PBEsol run on rhombohedral PtAu intermetallic (space group R-3m), biaxial ε_∥ = -0.8%, (0001) plane finished: perpendicular strain ε_⊥ along the (0001) normal = 0.974 %
PBEsol run on monoclinic Ge8S3Se5 (space group C2/m) finished: formation energy = -0.26 eV/atom
r2SCAN run on InI, sheet finished: computed band-gap energy = 2.32 eV
HSE06 run on tin selenide SnSe, nanosheet finished: computed band-gap energy = 2.92 eV
PBEsol run on cubic WC, biaxial ε_∥ = -0.5%, (110) plane finished: electronic density of states near the Fermi level (within about 0.2 eV) = 0.517 states/eV per atom, strain energy per atom = 0.909 meV atom⁻¹, ⟨σ_∥⟩ (tension positive) = -3.195 GPa
PBE run on tausonite (SrTiO3), uniaxially strained by +1.6% along [110] finished: strain energy per atom = 2.543 meV atom⁻¹, uniaxial tensile stress (negative in compression) = 4.180 GPa
PET-OMat-S (machine-learned potential) run on rhombohedral gallium indium nitride Ga6InN7 (space group R-3m) (remark: without LO-TO splitting) finished: highest-frequency Γ mode without LO–TO splitting = 598 1/cm
r²SCAN+rVV10 run on monoclinic vanadium tantalum niobium oxide V2TaNbO8 (space group Pm), AFM, alternating (010) planes finished: computed band-gap energy = 0.00 eV
PBE run on wurtzite InN (space group P63mc) (remark: without LO-TO splitting) finished: highest-frequency Γ mode without LO–TO splitting = 538 1/cm [expt.: InN (F-43m): highest zone-centre phonon = 457 cm⁻¹ (film, Raman scattering)]
PBEsol run on CoNi2Cu (space group P2/m), -1.2% biaxial strain in the (010) plane finished: unit-cell edge length a = 4.245 Å, unit-cell parameter b = 2.464 Å, c-axis lattice parameter = 4.265 Å, volumetric mass density = 9.539 g/cm3, average nearest-neighbor distance = 2.423 Å, d_min(Ni–first shell) = 2.423 Å
PBE run on orthorhombic scandium yttrium nitride Sc7YN8 (space group Cmmm) finished: electronic density of states near the Fermi level (within about 0.4 eV) = 0.039 states/eV per atom
Tersoff (force field) run on monoclinic GeSi2 (space group Cm), uniaxially strained by +2% along [010] finished: atomic volume = 21.1 Å^3/atom
PBE run on cubic PdRh3 intermetallic (space group Pm-3m) (remark: doubtful) finished: average Fermi velocity = 2.950 10⁵ m/s
vdW-DF run on AlB5As6 (space group Amm2) (remark: doubtful: it relaxed to a cell whose proportions differ from the given one's by over 8%) finished: atomic volume = 21.9 Å^3/atom
GW (G₀W₀@PBE) run on rhombohedral MgGeN2 (space group R-3m) finished: computed lowest direct band-gap energy E_dir = 3.864 eV [expt.: MgGeN2 (Pna21): band gap = 4.28 eV (film, optical transmittance)]
PBEsol run on orthorhombic AgGaSeS (space group I212121) finished: directional harmonic mean hole mass ⟨1/m_h*⟩⁻¹ = 0.245 m_0
WC run on orthorhombic Pb2SnSe2Te (space group Imm2) (remark: doubtful: the gap is so narrow that the bands may be crossed or inverted) finished: computed lowest direct band-gap energy E_dir = 0.035 eV
CHGNet 0.3.0+D3(BJ) (machine-learned potential) run on Mg3Zn5O8 (space group Imm2), +1.5% biaxial strain in the (010) plane finished: atomic volume = 12.7 Å^3/atom
GW (G₀W₀@PBEsol) run on rhombohedral indium gallium aluminum selenide InGaAl2Se6 (space group R3), uniaxially strained by +1% along [11-20] (remark: doubtful: the step to a band edge, which was taken from another method's bands, may not hold here) finished: computed lowest direct band-gap energy E_dir = 0.950 eV
WC run on cubic tantalum arsenide TaAs (space group Fm-3m) finished: electronic density of states near the Fermi level (within about 0.2 eV) = 0.788 states/eV per atom, average Fermi velocity = 6.025 10⁵ m/s, total energy with respect to the I41md structure = 556.1 meV atom⁻¹
PBEsol run on Ge3Si3N8 (space group Pm), at 6 GPa finished: computed lowest direct band-gap energy E_dir = 3.565 eV
TPSS run on SnGe5 (space group P3m1), at 1.5 GPa finished: atomic volume = 25.1 Å^3/atom
PET-OMat-S (machine-learned potential) run on rhombohedral nickel oxide NiO (space group R-3m) finished: atomic volume = 9.4 Å^3/atom [expt.: NiO (Fm-3m): volume = 9.11 Å³/atom (diffraction)]
PBEsol run on rhombohedral copper bismuth oxide CuBiO2 (space group R-3m), fixed NaBiO2 cell finished: average Fermi velocity = 2.259 10⁵ m/s